Simulation summary

Experiment gives YC2 (I4/mmm) a volume of 13.95 Å³/atom (diffraction). When tetragonal YC2 (I4/mmm) is calculated with LDA, the volume is 13.0 Å³/atom. When CsNaZn2AsP (P4mm) (periodic 1/1 multilayer) is calculated with PET-OMat-S (machine-learned potential), the formation energy is -0.40 eV/atom. We ran PBEsol on ordered ZnSe0.5S0.5 (P4/mmm) (periodic 3/3 multilayer) and found that its volume is 17.1 Å³/atom. When BaSi2 (P6/mmm) is calculated with HSE06, the density of states within about 0.4 eV of the Fermi level is 0.435 states/eV per atom. When MgNbCo2 (Fm-3m) is calculated with MACE-MPA-0 (machine-learned potential), the volume is 13.9 Å³/atom. When CrB-type YGe is calculated with PBEsol, the volume is 22.0 Å³/atom. When BaSrAu2As2 (P-6m2) (periodic 2/2 multilayer) is calculated with PBEsol, the reflectance at 589 nm is 50.78 %, the refractive index at 589 nm is 3.975, the extinction coefficient at 589 nm is 2.748, the refractive index at 193 nm is 1.555 and the extinction coefficient at 193 nm is 1.651. We ran v2-sregTM on Ni4BC (P-6m2) (1 + 1 superlattice) and found that its calculated band gap is 0.00 eV. When Mg2PdCu3 (R-3m) is calculated with MN12-SX, the density of states within about 0.4 eV of the Fermi level is 0.242 states/eV per atom. When Hf2AgN (P6_3/mmc) is calculated with r2SCAN, the density of states within about 0.4 eV of the Fermi level is 0.436 states/eV per atom. When LaPdAl2 (Cmcm) is calculated with PBEsol, the volume is 21.3 Å³/atom. When Mo2NiPt (P2/m) (periodic 4/4 multilayer) is calculated with r2SCAN, the formation energy is -0.14 eV/atom. When YPdAsP (P4/nmm) is calculated with PBEsol, the elastic constant C33 is 161.9 GPa, the elastic constant C44 is 43.43 GPa, the highest zone-centre vibration of the computed cell is 261.7 cm⁻¹, the Poisson's ratio (Hill average) is 0.315, the longitudinal speed of sound in a polycrystal is 4.819 km/s and the transverse speed of sound in a polycrystal is 2.505 km/s. We ran r2SCAN on LaRuAl3 (Pm-3m) and found that its formation energy is -0.57 eV/atom. When Ag2AlGaS4 (P3m1) (3 + 3 superlattice) is calculated with PET-OMat-S (machine-learned potential), the volume is 19.1 Å³/atom. When TaCoMo (Imma) (periodic 1/1 multilayer) is calculated with PBEsol, the density of states within about 0.4 eV of the Fermi level is 1.168 states/eV per atom. We ran SCAN on Ag2SiSTe2 (Cmc21) (remark: doubtful: it includes the strain energy of another functional's geometry) and found that its formation energy is -0.15 eV/atom. When SrLiBiTe3 (P2_1/m) is calculated with PBEsol, the formation energy is -0.87 eV/atom. When VPdIr2Pt2 (Cm) (periodic 2/2 multilayer) is calculated with HSE06, the formation energy is -0.23 eV/atom. When FeCo4ZnGa2 (P4/mmm) is calculated with r2SCAN, the net magnetic moment is 0.81 μB/atom. Experiment gives PtSe2 (1T, P-3m1) a band gap of 0.62 eV (film, bilayer, scanning tunneling spectroscopy). We ran HSE06+D3(BJ) on 1T-PtSe2 (P-3m1) and found that its calculated band gap is 0.00 eV. We ran PET-MAD-S 1.6 (machine-learned potential) on Ba2Ga6SiGe (Amm2) (1 + 1 superlattice) and found that its bulk modulus is 51 GPa. We ran SevenNet-0 (machine-learned potential) on Ti6SnGeN2 (C2/m) (2 + 2 superlattice) and found that its bulk modulus is 145 GPa. When CoCuAuNi2 (Pmn2_1) (periodic 2/2 multilayer) is calculated with PBEsol, the density is 12.10 g/cm³, the mean distance to the nearest neighbour is 2.453 Å, the lattice constant a is 2.611 Å, the lattice constant b is 5.169 Å, the lattice constant c is 17.77 Å and the mean distance from Au to its 12 nearest neighbours is 2.623 Å. In experiments on CdTe (F-43m), the volume is 34.01 Å³/atom (diffraction). We ran LDA on NaCl-type CdTe and found that its volume is 25.9 Å³/atom. We ran PET-OMat-S (machine-learned potential) on Co2CuAl2 (I4mm) and found that its volume is 11.8 Å³/atom. When HfZrTiN (Cm) (periodic 2/2 multilayer) is calculated with r2SCAN, the mean distance from Zr to its nearest neighbour is 2.269 Å and the mean distance from Ti to its nearest neighbour is 2.133 Å. We ran MACE-MPA-0 (machine-learned potential) on BaSrCaMg (Pm) (periodic 2/2 multilayer) and found that its shear modulus (Hill average) is 7.80 GPa, its Young's modulus (Hill average) is 20.01 GPa, its Poisson's ratio (Hill average) is 0.283, its longitudinal speed of sound in a polycrystal is 3.094 km/s, its transverse speed of sound in a polycrystal is 1.702 km/s and its elastic Debye temperature is 159.2 K. When a nanosheet of In2O (2L, θ = 0°, In aligned over a deeper In atom) is calculated with rev-vdW-DF2, the work function is 4.53 eV. When MoWO6 (P3) (1 + 1 superlattice) is calculated with LDA (remark: doubtful: it includes the strain energy of another functional's geometry), the formation energy is -2.36 eV/atom. We ran PBEsol on NiPdB (P4/nbm) (periodic 2/2 multilayer) and found that its density of states within about 0.4 eV of the Fermi level is 0.572 states/eV per atom. We ran r2SCAN-L on Cs3RbSn4Sb4 (Cm) and found that its hole mass (harmonic mean over directions) is 0.286 m_e.